Calculations on TiGeO4 (Cmmm) with DFT (PBEsol) yield a formation energy per atom of -2.45 eV/atom.

With SevenNet-0+D3(BJ) (machine-learned potential), we obtain for BiSb3S3Te3 (Cm) a formation energy per atom of -0.26 eV/atom.

Calculations on ordered Mg3Sb1.5As0.5 (R-3m) with DFT (PBEsol) yield a formation energy per atom of -0.29 eV/atom.

Calculations on MgInGaO4 (Imma) with DFT (PBE) yield a formation energy per atom of -1.98 eV/atom.

With MACE-MPA-0 (machine-learned potential), we obtain for CrTiHfN3 (I4mm) a formation energy per atom of -1.35 eV/atom.

With PBE+D3(BJ), we obtain for ordered Bi2Se2.5Te0.5 (C2/m) a formation energy per atom of -0.35 eV/atom.

Calculations on K4NiPdAs4 (C2/m) with DFT (PBE) (remark: doubtful: it includes the strain energy of another functional's geometry) yield a formation energy per atom of -0.46 eV/atom.

Calculations on Cd3SeS2 (Imm2) with r2SCAN+D3(BJ) (remark: doubtful: it includes the strain energy of another functional's geometry) yield a formation energy per atom of -0.81 eV/atom.

Calculations on ordered Ba0.5Sr0.5FI (Imma) with DFT (PBE) yield a formation energy per atom of -2.93 eV/atom.

With r2SCAN+D3(BJ), we obtain for a 2D sheet of Bi2InSbTe6 (Cm) (1L nanosheet) a formation energy per atom of -0.19 eV/atom.

With PET-OMat-S (machine-learned potential), we obtain for Al5GaAs2Sb4 (C2) a formation energy per atom of -0.22 eV/atom.

Calculations on HfSn3O8 (P3m1) with MACE-MPA-0 (machine-learned potential) yield a formation energy per atom of -1.91 eV/atom.

Calculations on Pt4Ni2Si3 (Amm2) with DFT (PBE) yield a formation energy per atom of -0.62 eV/atom.

With DFT (PBEsol), we obtain for Y2ScAlO6 (R3) a formation energy per atom of -3.51 eV/atom.

With DFT (PBEsol), we obtain for TiVGe4 (F222) a formation energy per atom of -0.38 eV/atom.

With PBE+D3(BJ), we obtain for a sheet of Sn3SSe5 (Cm) (1 layer) a formation energy per atom of -0.31 eV/atom.

With DFT-LDA, we obtain for Zn5S4Se (Imm2) (remark: doubtful: it includes the strain energy of another functional's geometry) a formation energy per atom of -0.83 eV/atom.

Calculations on YZrCl2 (R3m) with PET-OMat-S (machine-learned potential) (remark: doubtful: it includes the strain energy of another functional's geometry) yield a formation energy per atom of -1.47 eV/atom.

With DFT (PBEsol), we obtain for Na2CdSnTe4 (I-42m) a formation energy per atom of -0.49 eV/atom.

With PBEsol+D3, we obtain for In2AlPAs2 (P3m1) (remark: doubtful: it includes the strain energy of another functional's geometry) a formation energy per atom of -0.27 eV/atom.

Calculations on LaTaO4 (I-4m2) with DFT (PBE) yield a formation energy per atom of -3.13 eV/atom.

With DFT (PBEsol), we obtain for BaSrPbHfO6 (F-43m) a formation energy per atom of -2.63 eV/atom.

Calculations on ordered W0.5Mo0.5Ge0.5Si1.5 (Amm2) with r2SCAN meta-GGA yield a formation energy per atom of -0.27 eV/atom.

Calculations on TaNbN (P4/nmm) with DFT-LDA (remark: doubtful: it includes the strain energy of another functional's geometry) yield a formation energy per atom of -0.96 eV/atom.

With r2SCAN meta-GGA, we obtain for rammelsbergite (NiAs2) (Pnnm) a formation energy per atom of -0.29 eV/atom.

With DFT (PBEsol), we obtain for M'-YTaO4 (P2/c) a formation energy per atom of -3.34 eV/atom. When YTaO4 (P2/c) is measured, the formation enthalpy is -2067 kJ/mol, or -3.571 eV/atom (M' monoclinic, powder, 298 K, oxide melt solution calorimetry with literature oxide enthalpies).

With PBE+D3(BJ), we obtain for BiSb3STe5 (Cm) a formation energy per atom of -0.12 eV/atom.

Calculations on PtS2 (P-3m1) with DFT (PBE) (remark: doubtful: it includes the strain energy of another functional's geometry) yield a formation energy per atom of -0.33 eV/atom. Measurements on it find a formation enthalpy of -0.3851 eV/atom (298 K).

With DFT (PBEsol), we obtain for cubic SrSi2 (remark: doubtful: it includes the strain energy of another functional's geometry) a formation energy per atom of -0.41 eV/atom. In experiments on SrSi2 (I41/amd), the formation enthalpy is -120.9 kJ/mol (298 K, Knudsen effusion mass spectrometry and weight loss).

Calculations on ordered ZrSnS0.5Se3.5 (Cm) with PBE+D3(BJ) yield a formation energy per atom of -0.82 eV/atom.

Calculations on MoSiC2 (P63mc) with PET-MAD-S 1.6 (machine-learned potential) yield a formation energy per atom of 0.21 eV/atom.

Calculations on PtGe2 (Pnnm) with DFT (PBEsol) yield a formation energy per atom of -0.39 eV/atom.